Simulation summary

C2 Ge1 Si1 (#156) by DFT-r2SCAN → calculated smallest direct gap 3.486 eV
C4 Hf3 Si2 W3 (#156) by DFT-PBEsol → volume 12.9 Å³/atom
Sr-Au-Bi compound SrAuBi (#194), -0.5% biaxial strain in the (10-10) plane by SevenNet-l3i5 (machine-learned potential) → energy relative to the unstrained cell 0.206 meV/atom, mean in-plane stress, positive in tension -0.212 GPa
Mo1 N2 O2 Re1 (#7) by CHGNet 0.3.0 (machine-learned potential) → volume 10.7 Å³/atom
CdHgSnTe4 (I-4) by DFT-PBE (remark: without LO-TO splitting) → highest zone-center phonon frequency 179 cm-1
SnC (Pnnm) by revPBE+D3(BJ) → calculated band gap 0.00 eV
strontium cobalt iridium oxide Sr3CoIrO6 (#167) by DFT-PBE → density of states within about 0.4 eV of the Fermi level 0.471 states/eV per atom, spin polarisation near the Fermi level -58.87 %, largest spin moment on one atom 2.616 μB; vs expt.: ordered moment 3.6 μB (for Co, 4 K, neutron powder diffraction)
Zr-Co-Au-Sn compound Zr2CoAuSn2 (#160) by DFT-PBEsol → volume 20.3 Å³/atom
Hf2Si3N5 (I4/mmm) by DFT-PBEsol → formation energy -0.70 eV/atom
manganese nickel fluoride MnNiF4 (#65) by DFT-PBE (remark: not the ground state) → largest spin moment on one atom 4.420 μB
Mo2 Nb2 Se7 Te1 (#6) by GFN1-xTB (tight binding) (remark: doubtful: it relaxed to a cell whose proportions differ from the given one's by over 8%; without LO-TO splitting) → highest zone-center phonon frequency 284 cm-1
InPO4 (Pnma), +2.4% uniaxial strain along [010], other dimensions held by PBE0@PBE → calculated smallest direct gap 5.578 eV
hafnium titanium vanadium oxide HfTiV2O8 (#21) by rSCAN → net magnetic moment 0.17 μB/atom
sodium nickel zinc oxide Na2Ni2Zn4O7 (#136) by PBE+U → lattice constant a 10.80 Å, lattice constant c 3.264 Å
antimonyl bromide, sheet, on the lattice of VOBr by DFT-HSE06 → electron affinity 5.02 eV
HfN (P-6m2) by DFT-PBE → volume 12.0 Å³/atom; vs expt.: HfN (Fm-3m): volume 11.53 Å³/atom (diffraction)
C2 Te1 Zn5 (#189), -3% biaxial strain in the (0001) plane, other dimensions held by DFT-PBE (remark: doubtful) → energy relative to the unstrained cell 16.12 meV/atom
WS2 (P63/mmc), -1.5% uniaxial strain along [1-100] by DFT-PBE (remark: doubtful) → mean electron effective mass 0.49 m_e
monoclinic caustic soda (#11), +2% biaxial strain in the (001) plane by PBE+D4 → mean electronic relative permittivity 2.396, long-wavelength refractive index (mean over directions) 1.548; vs expt.: unstrained NaOH (orthorhombic, Cmcm): refractive index 1.457 (at 589 nm, least principal value)
Al5 As4 Sb1 (#8) by GFN1-xTB (tight binding) (remark: without LO-TO splitting) → highest zone-center phonon frequency 368 cm-1
V-Fe-Al compound V13Fe8Al9 (#160) by DFT-PBE → net magnetic moment 0.08 μB/atom
B2 N1 P1 (#160), +2% biaxial strain in the (0001) plane by GFN1-xTB (tight binding) → volume 9.3 Å³/atom
KNa4CrO4 (Pmn21) by PBE+U → net magnetic moment 0.30 μB/atom
Ge1 O6 Zr2 (#21) by optB88-vdW (remark: doubtful: it includes the strain energy of another functional's geometry) → formation energy -2.81 eV/atom
BiVO4 (Cmmm) by DFT-PBE → formation energy -1.65 eV/atom
Al-Sn compound Al3Sn (#223) by DFT-PBE → lowest optical phonon at the zone centre (negative if imaginary) -53.01 cm⁻¹
cadmium zinc mercury telluride Cd4ZnHgTe6 (#6) by DFT-PBEsol → calculated smallest direct gap 0.371 eV
potassium rubidium nickel oxide KRb3Ni2O4 (#38), +1.2% biaxial strain in the (001) plane by DFT-PBE → volume 23.5 Å³/atom
Au-Cu-Sn compound AuCuSn2 (#51), +3% uniaxial strain along [010] by WC → calculated band gap 0.00 eV
As1 Be1 Cl1 Mn1 (#8) by rev-vdW-DF2 → calculated band gap 0.00 eV
Fe-Co-Pd-Ni compound Fe5Co2PdNi2 (#123), at 6 GPa by DFT-PBE → calculated band gap 0.00 eV
FeTe (P63/mmc) by DFT-r2SCAN → density 7.634 g/cm³, mean distance to the nearest neighbour 2.657 Å, lattice constant a 4.252 Å, lattice constant c 5.098 Å, mean distance from the Fe site to its 8 nearest neighbours 2.712 Å; vs expt.: a = 3.808, c = 5.662 Å (NiAs type); FeTe (tetragonal, P4/nmm): density 6.8 g/cm³ (298 K)